Calculated properties

We ran SevenNet-0 (machine-learned potential) on wurtzite BP [P63mc] (-2.4% biaxial strain in the (11-20) plane) and found that its atomic volume is 11 Å³/atom. Experimentally, unstrained BP (F-43m) has a volume of 11.77 Å³/atom (diffraction).

When Au3Ta [Fm-3m, no. 225] is calculated with DFT-PBE (remark: doubtful: it includes the strain energy of another functional's geometry), the mixing energy relative to Ta and Au in the Im-3m structure is 3.288 meV atom⁻¹.

We ran GLLB-SC on BaSb2O6 [P-31m, no. 162] and found that its calculated bandgap is 5.7 eV.

When Hf2CO [R-3m] is calculated with DFT (r2SCAN), the in-plane ρ_0 × λ (⊥ c) is 9.172 10⁻¹⁶ Ω m² and the bulk resistivity × MFP, c direction is 31.62 10⁻¹⁶ Ω m².

We ran DFT-PBEsol on rock-salt LiCl (pressure: 2 GPa) (remark: doubtful) and found that its m_e* is 0.43 mₑ.

We ran PBEsol on HSE06 bands + SOC on zinc-blende GaSb [F-43m] (at 0.5 GPa) and found that its mean mobility of electrons over crystal directions at room temperature is 18960 cm² V⁻¹ s⁻¹ and its directionally averaged hole mobility at room temperature is 978.5 cm² V⁻¹ s⁻¹. When GaSb (F-43m) at ambient pressure is measured, the electron mobility is 5000 cm²/(V s) (295 K). When GaSb (zincblende, F-43m) at ambient pressure is measured, the hole mobility is 680 cm²/(V s) (300 K, drift mobility).

We ran HSE06@PBE on ZB GaAs (pressure: 1.5 GPa) and found that its calculated smallest valence-to-conduction band gap at the same k-point is 1.443 eV. In experiments on GaAs (F-43m) at ambient pressure, the band gap is 1.43 eV (bulk).

We ran PBEsol on HSE06 bands + SOC on ZnGeN2 [R-3m, no. 166] (remark: doubtful) and found that its in-plane (ab) hole mobility at room temperature is 52.44 cm² V⁻¹ s⁻¹, its hole mobility μ_h along [001] at room temperature is 91.09 cm² V⁻¹ s⁻¹, its in-plane averaged hole mobility μ_h (strained plane, T = 300 K) is 52.44 cm² V⁻¹ s⁻¹ and its hole mobility μ_h normal to the plane of strain at room temperature is 91.09 cm² V⁻¹ s⁻¹.

We ran CHGNet 0.3.0 (machine-learned potential) on NiAs-type SnPt [P63/mmc, no. 194] (ε_biax = -3.6% in the (0001) plane) (remark: doubtful: it relaxed to a cell whose proportions differ from the given one's by over 8%) and found that its atomic volume is 20 Å³/atom. In experiments on unstrained SnPt (P63/mmc), the volume is 19.78 Å³/atom (diffraction).

We ran rev-vdW-DF2 on cubic ReO3 [Pm-3m] (at 5 GPa) and found that its atomic volume is 13 Å³/atom. Experiment gives ReO3 (Pm-3m) at ambient pressure a volume of 13.02 Å³/atom (diffraction).

When NbTa2TiC4 [I-4m2, no. 119] is calculated with DFT-PBEsol, the compression modulus is 321 GPa.

When beta-cristobalite SiO2 [I-42d, no. 122] (ε_biax = -4.5% in the (110) plane) is calculated with optB88-vdW, the calculated smallest valence-to-conduction band gap at the same k-point is 6.747 eV. When unstrained SiO2 (P42/mnm) is measured, the optical gap is 8.75 eV (single crystal, 290 K, optical absorption threshold).